Compound & Symmetry & System & experiment & Functional & Remark & Result \\
\hline
AgCl$_4$Cs$_2$ & P4/mmm, No. 123 & - & - & DFT-HSE06 & - & calculated minimum direct band gap 1.75 eV; ρ$_{calc}$ 3.05 g/cm³; formation energy ΔE$_{cp}$ relative to the most competing phases -12 meV/atom \\
dysprosium sesquioxide & R$\bar{3}$, No. 148 & - & Dy2O3 (Ia-3): volume 15.01 Å³/atom (diffraction) & DFT-r2SCAN & - & atomic volume 15.4 A^3/atom \\
Co$_3$H$_2$Zn$_3$Zr$_3$ & P$\bar{6}$2m, No. 189 & - & - & DFT-r2SCAN & - & ρ$_{calc}$ 7.45 g/cm³; formation energy ΔE$_{cp}$ relative to the most competing phases 68 meV/atom; energy of cohesion 3.97 eV atom⁻¹; density of states at the Fermi level 0.60 per eV per atom \\
Mo3Re2C4 & R3m & - & - & DFT-r2SCAN & - & elastic shear modulus 250 GPa; tensile modulus 615 GPa \\
Ni6Sb2O11 & P-1 & - & - & r2SCAN+U & - & atomic volume 10.9 A^3/atom \\
BC$_4$KN$_4$ & I4$_1$/a, No. 88 & - & - & DFT-HSE06 & - & calculated minimum direct band gap 7.89 eV \\
FeLi$_2$MnO$_4$ & P$\bar{4}$2$_1$m, No. 113 & - & - & the learned potential PET-OMATPES, at its own relaxed structure and not DFT's & - & MLIP-relaxed volume 9.03 A^3/atom; E$_f$ (MLIP energies, MLIP-relaxed geometries) -1.964 eV atom⁻¹; energy relative to competing phases from a machine-learning potential at its own optimized geometries 86 meV/atom \\
Eu$_2$IP & R$\bar{3}$m, No. 166 & - & - & r2SCAN+rVV10 & the magnetic order is undecided & maximum local magnetic moment 6.80 μ_B; saturation magnetisation μ_0M_s 1.32 T; Fermi-level spin polarization magnitude 99 %; energetic preference for ferromagnetism over the lowest-lying alternative ordering 3 meV per magnetic atom \\
Co$_3$Cu$_2$Lu & P6/mmm, No. 191 & - & - & DFT-r2SCAN & the magnetic order is undecided & maximum local magnetic moment 1.70 μ_B; saturation magnetisation μ_0M_s 0.62 T; Fermi-level spin polarization magnitude 52 %; energetic preference for ferromagnetism over the lowest-lying alternative ordering 1 meV per magnetic atom \\
Cl$_6$NaTi$_2$ & Fdd2, No. 43 & - & - & DFT-PBE & - & ρ$_{calc}$ 2.51 g/cm³; formation energy ΔE$_{cp}$ relative to the most competing phases 49 meV/atom; energy of cohesion 3.87 eV atom⁻¹; density of states at the Fermi level 0.56 per eV per atom \\
CeScS2 & Fd-3m & - & - & DFT-PBE & - & elastic shear modulus 44 GPa; tensile modulus 114 GPa \\
Cu$_3$LuO$_4$ & Pm$\bar{3}$n, No. 223 & - & - & DFT-r2SCAN & - & maximum local magnetic moment 0.34 μ_B; saturation magnetisation μ_0M_s 0.00 T; Fermi-level spin polarization magnitude 0.0 %; energetic preference for ferromagnetism over the lowest-lying alternative ordering -13 meV per magnetic atom \\
YbPt2Sb & P63/mmc & - & - & DFT-PBE & - & heat of formation -0.78 eV atom⁻¹ \\
CoCsKO$_3$ & Ama2, No. 40 & - & - & DFT-r2SCAN & - & atomic volume 19.9 A^3/atom \\
TiVO4 & Pca21 & - & - & r2SCAN+U & - & calculated minimum direct band gap 0.76 eV \\
Ge$_3$Lu$_2$N$_2$O$_6$ & C2/m, No. 12 & - & - & DFT-PBE & - & ρ$_{calc}$ 7.51 g/cm³; formation energy ΔE$_{cp}$ relative to the most competing phases 126 meV/atom; energy of cohesion 5.59 eV atom⁻¹ \\
AlGaPoTe$_4$ & I$\bar{4}$, No. 82 & - & - & HSE06 with spin-orbit coupling & - & HSE06 direct–fundamental gap difference including SOC 0.27 eV; E$_g$(HSE06) − E$_g$(HSE06+SOC) 0.53 eV \\
Si3BrCl6 & R-3 & - & - & r2SCAN+D4 & - & calculated band-gap energy 0.41 eV \\
BF$_{10}$PPb & P1, No. 1 & - & - & r2SCAN+rVV10 & - & heat of formation -2.89 eV atom⁻¹ \\
Ra(N3)2 & C2/m & - & - & DFT-HSE06 & - & calculated band-gap energy 4.60 eV \\
NaLi2P & Fm-3m & - & - & r2SCAN+rVV10 & - & ρ$_{calc}$ 1.88 g/cm³; formation energy ΔE$_{cp}$ relative to the most competing phases 21 meV/atom; energy of cohesion 2.64 eV atom⁻¹ \\
CaFeO$_5$V & C2/c, No. 15 & - & - & r2SCAN+U & - & magnetic moment per atom 0.00 μB/atom \\
ScCrB3 & Cmcm & no spin & - & DFT-r2SCAN & - & atomic volume 9.2 A^3/atom \\
GdHPRu & P4/nmm, No. 129 & - & - & DFT-r2SCAN & - & ρ$_{calc}$ 8.24 g/cm³; formation energy ΔE$_{cp}$ relative to the most competing phases -54 meV/atom; energy of cohesion 5.05 eV atom⁻¹; density of states at the Fermi level 0.36 per eV per atom \\
Ga$_3$GdNiZn & Cmcm, No. 63 & - & - & DFT-r2SCAN & - & ρ$_{calc}$ 8.11 g/cm³; formation energy ΔE$_{cp}$ relative to the most competing phases 12 meV/atom; energy of cohesion 3.64 eV atom⁻¹; density of states at the Fermi level 0.25 per eV per atom \\
SrS·2H$_2$O & P4mm, No. 99 & - & - & r2SCAN+rVV10 & - & atomic volume 11.2 A^3/atom \\
zirconium nitride iodide & P2$_1$/m, No. 11 & - & - & r2SCAN+rVV10 & - & calculated band-gap energy 2.08 eV \\
BHfLaO$_5$ & C2, No. 5 & - & - & DFT-PBE & - & heat of formation -3.13 eV atom⁻¹ \\
SrCa2N2 & C2/c & - & - & DFT-r2SCAN & - & magnetic moment per atom 0.00 μB/atom \\
CCl$_2$CrMo & P2/m, No. 10 & - & - & r2SCAN+rVV10 & - & calculated minimum direct band gap 0.50 eV \\
BaCs$_2$I$_4$ & I$\bar{4}$2d, No. 122 & - & - & PBEsol, harmonic & - & lowest Γ-point optical phonon frequency (PBEsol, negative if imaginary) 29 cm-1; GGA-PBEsol frequency of the top Gamma-point phonon excluding the LO shift 88 cm-1; PBEsol-calculated frequency of the lowest-lying cell-doubling phonon (negative for an unstable mode) 16 cm-1; GGA-PBEsol frequency of the leading phonon instability (negative, 0 if absent) 0 cm-1; upper edge of the PBEsol phonon spectrum 110 cm-1; centroid of the PBEsol phonon density of states 57 cm-1 \\
BNbO$_6$Te & P2$_1$, No. 4 & - & - & an optimally tuned hybrid with spin-orbit coupling & - & calculated band-gap energy 5.44 eV \\